When a (21-30)-oriented surface of Cu13Be3Ge2 in P-6m2, No. 187 is calculated with r²SCAN, the surface energy is 1.35 J/m².
When Cu2Al2SeS3 in C2, No. 5 is calculated with r²SCAN, the net moment is 0.00 μB per atom.
When NbW3 in Cmcm is calculated with r²SCAN, the density is 16.38 g/cm³, the energy above competing phases is 10 meV/atom, the cohesive energy is 7.64 eV/atom and the states at Fermi level is 0.36 per eV per atom.
We ran r²SCAN on SrDy2Al2O7 in I4/mmm, No. 139 and found that its bulk modulus is 193 GPa. As measured, it has a bulk modulus of 188 GPa (polycrystal, sound velocity).
When Ba2Co2O5 in Imma, No. 74 is calculated with r2SCAN+U, the energy of formation is -2.02 eV per atom.
When the (010) surface of Cs2Li3WAs3Se in Pc is calculated with r²SCAN, the surface energy is 0.41 J/m².
When CsCu3Co4Mn2O12 in C2/m, No. 12 is calculated with r2SCAN+U, the density is 5.35 g/cm³ and the energy above competing phases is 18 meV/atom.
When vanadium pentoxide in Pnma, No. 62 is calculated with r²SCAN, the bulk modulus is 38 GPa. As measured, V2O5 (Pmmn) has a bulk modulus of 50 GPa.